Calculated properties

PrMg2Ni9 (0001) in R-3m, rhombohedral was studied in DFT-r2SCAN, where its workfunction equals 3.53 eV. NASICON-type TlTi2(PO4)3 was studied in DFT-HSE06, where its calculated E_g equals 4.12 eV. SrTeO4 in Pbcn, orthorhombic was studied in PBE0, where its atomic volume equals 15.4 Å3/atom. In the lab, it shows a volume of 15.40 Å³/atom (295 K, diffraction). CsCl-type LiPd (310) in Pm-3m, cubic was studied in DFT-PBEsol, where its workfunction equals 3.65 eV. Sc4As3Te in Cmmm, orthorhombic was studied in r2SCAN+rVV10, where its bulk elastic modulus equals 88 GPa. Within r2SCAN+rVV10, Ag3SbSe2S2 (001) in C2, monoclinic (atoms: as cut) is found to have an ionisation energy I at the semilocal level of 4.86 eV and a semi-local DFT electron affinity (EA) of 4.34 eV. Within DFT-HSE06, HfZr2N4 in Pnma is found to have a magnetic moment per atom of 0.00 μ_B/atom. Within DFT-r2SCAN, K3NaH4 in Pm-3m is found to have a bulk elastic modulus of 16 GPa. NaSr2O in Cmme, orthorhombic was studied in DFT-r2SCAN, where its calculated density equals 2.33 g/cm^3, its energy relative to the most stable decomposition products equals 52 meV atom⁻¹, its cohesive energy E_c equals 3.32 eV per atom and its electronic density of states at the Fermi level N(E_F) equals 0.45 per eV per atom. Within r2SCAN+rVV10, CaMg2Sb2 in P-3m1, trigonal is found to have a magnetic moment per atom of 0.00 μ_B/atom. Within r2SCAN+U+rVV10, Ag3V4O12 in P1, triclinic (remark: the magnetic order is undecided) is found to have a maximum on-site magnetic moment of 0.37 μB, a μ_0M of 0.05 T, a magnitude of the spin polarization at the Fermi level of 77 % and an energy gain of the FM state over the most stable alternative spin configuration of -1 meV per magnetic atom. Within DFT-r2SCAN, Pr3Al4Si6 (10-13) in P-3m1, trigonal is found to have a surface energy σ of 0.79 J/m². Ce2Co12Ge7 in P-6, hexagonal was studied in DFT-r2SCAN, where its enthalpy of formation equals -0.20 eV per atom. Y2Ru2Rh6Ge12N in Cmm2, orthorhombic (no spin) was studied in DFT-r2SCAN, where its calculated density equals 8.00 g/cm^3, its cohesive energy E_c equals 5.05 eV per atom and its electronic density of states at the Fermi level N(E_F) equals 0.239 per eV per atom. Within r2SCAN+rVV10, the (10-11) surface of CeAl2Ge2 in P-3m1 is found to have a workfunction of 3.40 eV. YNiAl3 in Pnma, orthorhombic was studied in DFT-r2SCAN, where its calculated density equals 4.38 g/cm^3, its energy relative to the most stable decomposition products equals -2 meV atom⁻¹, its cohesive energy E_c equals 4.54 eV per atom and its electronic density of states at the Fermi level N(E_F) equals 0.37 per eV per atom. Within DFT-HSE06, ordered Mg0.5Cd0.25Zn0.25Se in I-42m, tetragonal is found to have a calculated lowest direct bandgap of 2.67 eV. Cu9Ta16O48 in Fmmm, orthorhombic was studied in DFT-r2SCAN, where its calculated density equals 8.24 g/cm^3, its energy relative to the most stable decomposition products equals 4 meV atom⁻¹, its cohesive energy E_c equals 6.63 eV per atom and its electronic density of states at the Fermi level N(E_F) equals 0.20 per eV per atom. ThCr2Si2-type ScCo2Si2 (105) (no spin) was studied in DFT-r2SCAN, where its surface energy σ equals 2.08 J/m². Within DFT-r2SCAN, In17Al6O33(BO3) in P1, triclinic is found to have a magnetic moment per atom of 0.00 μ_B/atom. CuIn2AsSe2 in I-4m2, tetragonal was studied in r2SCAN+rVV10, where its atomic volume equals 25.5 Å3/atom. Within a calculation of effective masses (r2SCAN on HSE06's structure, without spin-orbit coupling), InNbO3 in C2/m, monoclinic is found to have an energy of the lowest opposite-spin conduction state above the conduction band minimum of 0.00 eV, an interband spacing to the next-higher band at the electron band edge of 0.31 eV, a minimum splitting between the top two valence bands near the VBM of 0.26 eV, a minimum eigenvalue of the hole effective-mass tensor of 1.83 m₀, a highest hole effective mass in any crystal direction of 3.28 m₀ and a magnitude of the exchange splitting of the valence band edge of 0.00 eV. Within DFT-r2SCAN, AlB2-type CaSi2 is found to have a magnetic moment per atom of 0.00 μ_B/atom. Ta5W4 in I4/mmm, tetragonal was studied in DFT-r2SCAN, where its elongation of the Wulff shape equals 1.01, its flatness of the Wulff construction equals 1, its average surface energy of the equilibrium crystal shape equals 3.07 J/m², its E_form (5 nm NP) equals 0.322 eV per atom and its ECS sphericity equals 0.95. Tb3GaS2 in C2/m, monoclinic was studied in DFT-HSE06, where its enthalpy of formation equals -1.67 eV per atom. Sb(N3)3 in R-3, rhombohedral was studied in DFT-HSE06, where its calculated E_g equals 3.64 eV. Ag2ZnSiTeSe3 in Cm, monoclinic was studied in r2SCAN+rVV10, where its calculated lowest direct bandgap equals 0.67 eV. Within DFT-r2SCAN, Sc3ReSi3 in P2_1/c, monoclinic is found to have an average vacancy-set energy of 2.24 eV. Within DFT-r2SCAN, NaScGe2O6 in C2/c is found to have an atomic volume of 12.4 Å3/atom. In the lab, NaScGe2O6 (C2/c) shows a volume of 12.38 Å³/atom (293 K, diffraction). Within DFT-HSE06, RbAg3Te2 in C2/m, monoclinic is found to have a calculated E_g of 0.96 eV. Within r2SCAN+rVV10, Ba3B2N4 (100) in P2_12_12_1, orthorhombic is found to have a surface energy σ of 0.85 J/m². Pr4CuS3 in I4/mmm, tetragonal was studied in DFT-r2SCAN, where its atomic volume equals 25.0 Å3/atom.